compound, symmetry, theory, average volume per atom [A^3/atom], experiment
PdAu5Zn4, P4/mmm, DFT (r2SCAN), 16, -
Au5Ca2Si3, Cmc21, DFT (r2SCAN), 19, -
NiCo4Ti5, P4/mmm, DFT (r2SCAN), 13, -
CoNi2As4, C2/m, DFT (r2SCAN), 15, -
Cu9SrSi4, I4/mcm, DFT (r2SCAN), 13, volume 13.78 Å³/atom (diffraction)
In8RhLa2, P4/mmm, DFT (r2SCAN), 25, "volume 24.77 Å³/atom (293 K, diffraction)"
Pd3NiTi2HfAs4, Pm, DFT (r2SCAN), 16, -
C12H8N4O9, P-1, r2SCAN+rVV10, 10, -